Simulation summary

cubic double perovskite strontium chromium rhenium oxide, +0.5% biaxial strain in the (001) plane by MACE-MPA-0 (machine-learned potential) => volume 12.5 Å³ per atom
hexagonal tin dioxide (space group P6222) by DFT (LDA) => volume 21.3 Å³ per atom [lab value: SnO2 (P42/mnm): volume 11.92 Å³/atom (diffraction)]
GaSe (space group P63/mmc), +3% biaxial strain in the (11-20) plane by DFT (PBE) => volume 22.5 Å³ per atom [lab value: unstrained GaSe (P-6m2): volume 24.14 Å³/atom (diffraction)]
hexagonal WMoTe4 (space group P-6m2), +1% biaxial strain in the (0001) plane by rev-vdW-DF2 => volume 25.8 Å³ per atom